DFT results

We ran r2SCAN on Hf2 Pd1 Ru1 (space group Fm-3m) (remark: doubtful: two programs disagree under PBEsol) and found that its λ_e-ph is 0.674.
We ran r²SCAN+D3(BJ)-ATM on Br2 Cl2 Cs1 O1 Ta1 (space group C2) (remark: doubtful) and found that its reciprocal of the direction-averaged inverse hole effective mass is 1.369 m_0.
We ran r²SCAN+D3(BJ)-ATM+SOC on Ag1 C2 Li1 (space group P-6m2) and found that its cell volume per atom is 16.0 A^3/atom.
We ran WC on Al2 In1 N3 (space group I-4m2) (+1.5% uniaxial strain along [110]) and found that its computed electronic band gap is 1.82 eV.
We ran HSE06 on Cd1 S1 Se1 Zn1 (space group R3m) (-1.5% uniaxial strain along [0001]) and found that its computed lowest direct bandgap is 1.722 eV. In the lab, Cd0.5Zn0.5S0.5Se0.5 (wurtzite, P63mc) shows a band gap of 2.43 eV (film, 300 K, optical transmission).
When antifluorite Mg2Si (+2% uniaxial strain along [111], other dimensions held) is calculated with vdW-DF-C09, the computed electronic band gap is 0.20 eV. In experiments on unstrained Mg2Si (cubic, Fm-3m), the band gap is 0.77 eV.
We ran SOGGA on Al4PAs2Sb (space group R3m) (+3% uniaxial strain along [0001]) and found that its cell volume per atom is 24.0 A^3/atom.
When Al2 Ga1 N4 Sc1 (space group Cmmm) (+1.5% uniaxial strain along [100]) is calculated with HSE06, the unit-cell parameter a is 6.028 Å, the unit cell dimension b is 8.327 Å, the unit cell dimension c is 2.999 Å, the ρ is 4.957 g/cm3, the mean nearest-neighbor separation is 2.069 Å and the minimum distance from Al to its nearest neighbors is 2.082 Å.
When Cd1 P2 Sb2 Si2 Zn1 (space group C2) is calculated with AM05, the effective mass of electrons is 0.12 m_0.
We ran HISS on Al1 Co2 Si1 (space group Fm-3m) (-0.8% biaxial strain in the (110) plane) and found that its cell volume per atom is 10.5 A^3/atom.
We ran PET-MAD-S 1.6+D3(BJ) (machine-learned potential) on H4 K4 S1 Te3 (space group P1) and found that its Γ-point frequency of the computational cell's topmost phonon branch is 4295 1/cm.
We ran PBEsol on BaCuZnIn (space group R3m) and found that its c13 is 24.36 GPa, its c33 is 69.58 GPa, its c44 is 11.25 GPa, its free-carrier plasma energy averaged over all directions is 4.603 eV, its bare in-plane plasma frequency ω_p,ab is 5.169 eV and its Drude plasma energy ħω_p along the c axis is 3.180 eV.
We ran optB88-vdW on Ag2 Sr1 Te2 (space group P-3m1) and found that its effective mass of electrons is 0.11 m_0.
We ran HSE06 on Rh5 Zn1 (space group P4/mmm) (+0.8% biaxial strain in the (001) plane) and found that its cell volume per atom is 13.6 A^3/atom.
We ran r2SCAN on Mn3FeAl4 (space group P4/mmm) (+3% biaxial strain in the (110) plane) (remark: doubtful: the cell isn't fully relaxed) and found that its total magnetic moment per atom is 1.27 Bohr magnetons per atom.
When Hf1 Mo3 Nb2 (space group Cmmm) is calculated with HSEsol, the DOS within ~0.2 eV of E_F is 0.711 states/eV per atom.